Simulation summary

compound, symmetry, case, expt., theory, result
In1 Mg2 Mo1 O6, "R3, no. 146", -, -, DFT (r2SCAN), lattice constant a 5.221 Å; lattice constant c 14.08 Å; density 5.327 g/cm³; mean distance to the nearest neighbour 1.989 Å; shortest distance from Mg to its first shell of neighbours 2.005 Å; longest distance from Mg to its first shell of neighbours 2.192 Å
O12 W1 Y6, "R-3, no. 148", P = 12 GPa, "O12 W1 Y6 (Fm-3m) at ambient pressure: density 6000 kg/m³; O12 W1 Y6 (R-3) at ambient pressure: a = 9.751, c = 9.309 Å (diffraction)", DFT (r2SCAN), lattice constant a 9.558 Å; lattice constant c 9.120 Å; density 6.278 g/cm³; mean distance to the nearest neighbour 2.062 Å; shortest distance from W to its first shell of neighbours 1.922 Å; longest distance from W to its first shell of neighbours 1.922 Å
Ag1 Ni1 Pd6, "P4/mmm, no. 123", -0.5% strain applied along the [001] axis, -, DFT-PBEsol, lattice constant a 3.869 Å; lattice constant c 7.641 Å; density 11.69 g/cm³; mean distance to the nearest neighbour 2.680 Å; shortest distance from Ni to its first shell of neighbours 2.661 Å; longest distance from Ni to its first shell of neighbours 2.736 Å
Ag1 Co8 Nb3, "P3m1, no. 156", P = 12 GPa, -, DFT-PBEsol, lattice constant a 4.617 Å; lattice constant c 7.541 Å; density 10.24 g/cm³; mean distance to the nearest neighbour 2.408 Å; mean distance from the Ag site to its 16 nearest neighbours 2.731 Å
Ir3 Mn1 Nb2, "Cmmm, no. 65", 120° spin-spiral state, -, DFT-PBEsol, lattice constant a 3.863 Å; lattice constant b 11.79 Å; lattice constant c 3.821 Å; density 15.60 g/cm³; mean distance to the nearest neighbour 2.665 Å
Al1 In2 P2 Sb1, "P-3m1, no. 164", -, -, DFT (r2SCAN), lattice constant a 3.818 Å; lattice constant c 10.21 Å; density 5.674 g/cm³; mean distance to the nearest neighbour 2.715 Å
Co2 Ge2 U1, "I4/mmm, no. 139", +0.8% biaxial strain parallel to (001), "unstrained Co2 Ge2 U1 (I4/mmm): a = 4.008, c = 9.842 Å (diffraction)", DFT-PBEsol, lattice constant a 3.998 Å; lattice constant c 9.518 Å; density 10.94 g/cm³; mean distance to the nearest neighbour 2.462 Å; shortest distance from Ge to its first shell of neighbours 2.307 Å; longest distance from Ge to its first shell of neighbours 2.454 Å
Al3 B4 N4 P3, "Imm2, no. 44", -, -, r2SCAN+rVV10, lattice constant a 2.792 Å; lattice constant b 2.800 Å; lattice constant c 38.57 Å; density 3.008 g/cm³; mean distance to the nearest neighbour 1.818 Å